First-principles data

Co9S8 (nonacobalt octasulfide) [Fm-3m] | r2SCAN meta-GGA | volume 13.5 Å³/atom; vs experimental value: volume = 14.39 Å³/atom (diffraction)